compound & space group & experimental value & theory & volume [Å³ per atom] \\
\hline
Ni5CuIn2 & Pbam, #55 & - & r2SCAN & 13 \\
ScPdIn5 & P4/mmm, #123 & - & r2SCAN & 22 \\
C4H16Cl2N8NiS4 & I4 & - & r2SCAN+rVV10 & 11 \\
NbZn2Ga & P4/mmm, #123 & - & r2SCAN & 15 \\
Ba2CuTi2F14 & C2/c, #15 & - & r2SCAN+U & 15 \\
NaTl2Cr3F12 & C2/m, #12 & - & r2SCAN+U & 15 \\
RbAcVS4 & P2_1/m, #11 & - & r2SCAN+rVV10 & 28 \\
Li4HgAs2 & R-3m, #166 & - & r2SCAN & 21 \\
Sc5Mn2Al4 & Pbam, #55 & - & r2SCAN & 19 \\
Cr3Si-type Nb3Rh & - & volume 16.73 Å³/atom (diffraction) & r2SCAN & 17 \\
PdPtGa & Pnma, #62 & - & r2SCAN & 15 \\
GdAgZnP2 & P3m1 & - & r2SCAN & 20 \\
Pd8Sn2S & Immm & - & r2SCAN & 16 \\
C10H16N2O3S4 & C2/c & volume 11.05 Å³/atom (300 K, diffraction) & r2SCAN+rVV10 & 10 \\
BaZnBi2 & P4/nmm, #129 & - & r2SCAN+rVV10 & 32 \\
Au4InSn2Bi & I4/mmm, #139 & - & r2SCAN & 24 \\
Y3Zn9Si2 & Immm, #71 & - & r2SCAN & 17 \\
K2UTiTe4 & P2/m, #10 & - & r2SCAN+rVV10 & 33 \\
NaYbSe2 & R-3m & volume 24.67 Å³/atom (298 K, diffraction) & r2SCAN & 25 \\
Cs6VF12 & R-3, #148 & - & r2SCAN & 28 \\
Pd2Pt3Ge2 & C2/m & - & r2SCAN & 16 \\
Zr8Bi2S & C2/m, #12 & - & r2SCAN & 23 \\
NiIrSbO6 & P4_2nm, #102 & - & r2SCAN+U & 11 \\
Ba3InTc2O9 & P6_3/mmc, #194 & - & r2SCAN & 14 \\